{"formula": "K5H4F", "sg": "Immm", "xc": "r2SCAN", "hole effective mass (harmonic mean over directions) [m0]": 1.800}
{"formula": "SrPdF6", "sg": "Fm-3m", "xc": "PBEsol", "νH": 0.340}
{"formula": "TiAg₄Te₂S₂", "sg": "C2", "xc": "PBEsol", "relative permittivity εr (electronic contribution, averaged over directions)": 9.850, "isotropically averaged refractive index n(λ → ∞)": 3.138}
{"formula": "Al₄RuCuCo₆", "sg": "I4mm", "xc": "PBEsol", "magnetic moment per atom [μB per atom]": 0.58}
{"formula": "MoTa₂CN₂", "sg": "Ama2", "xc": "HISS+SOC", "V/N [Å3/atom]": 11.0}
{"formula": "monoclinic Y2O3", "sg": "C2/m", "case": "+2.25% uniaxial strain along [100], other dimensions held", "xc": "DD-RSH-CAM", "theoretical minimum direct band gap [eV]": 7.229, "observed": "unstrained Y2O3 (Ia-3): band gap = 5.8 eV"}
{"formula": "Zn4TaPN6", "sg": "Cm", "xc": "PBEsol", "ε(0)": 12.0}
{"formula": "Ba2CuNiO4", "sg": "C2/m", "case": "-3% biaxial strain in the (001) plane", "xc": "optB88-vdW", "highest spin moment of any atom [Bohr magnetons]": 0.445}
{"formula": "LaYTl2S4", "sg": "P2/m", "xc": "PBEsol", "E_f [eV/atom]": -1.51}
{"formula": "Ta4AlSi", "sg": "I422", "xc": "PBEsol", "lowest zone-centre optic mode frequency (negative when imaginary) [cm^-1]": 98.27, "basal-plane resistivity due to electron-phonon scattering at room temperature [micro-ohm cm]": 56.65, "ρph(300 K) along c [micro-ohm cm]": 25.42, "electron-phonon coupling constant λ": 0.526, "average distance an electron travels between collisions at room temperature [nm]": 3.481}
{"formula": "Zn₂RuLa₃", "sg": "P4/mmm", "case": "(001) biaxial strain, ε = -0.8%", "xc": "MACE-MPA-0 (machine-learned potential)", "energy difference ΔE with respect to the unstrained lattice [meV/atom]": 0.443, "avg. in-plane stress (+ = tension) [GPa]": -0.349}
{"formula": "TiSTe", "sg": "P6̄m2", "case": "under 6 GPa", "xc": "LDA", "average DOS within approximately ±0.2 eV of the Fermi level [states/eV per atom]": 0.836, "highest spin moment of any atom [Bohr magnetons]": 0.000}
{"formula": "nisbite (nickel diantimonide)", "xc": "PET-OMAD-S (machine-learned potential)", "V/N [Å3/atom]": 20.7, "observed": "volume = 19.00 Å³/atom (diffraction)"}
{"formula": "VZrHf₂N₂", "sg": "Pm", "case": "fixed Hf₂TiVN₂ cell", "xc": "r2SCAN", "average distance from each atom to its closest neighbor [angstrom]": 2.102, "mean distance between the zirconium site and the 3 closest atoms [angstrom]": 2.179}
{"formula": "orthorhombic lanthanum gallate", "case": "(001) biaxial strain, ε = +1.5%", "xc": "PBEsol", "energy difference ΔE with respect to the unstrained lattice [meV/atom]": 4.074, "avg. in-plane stress (+ = tension) [GPa]": 3.614}
{"formula": "NbTaBaF₆", "sg": "P312", "xc": "LDA", "hole effective mass (harmonic mean over directions) [m0]": 0.295, "enthalpy of mixing ΔH_mix from the P3̄1m end members BaTa₂F₆ and BaNb₂F₆ [meV/atom]": -1.493}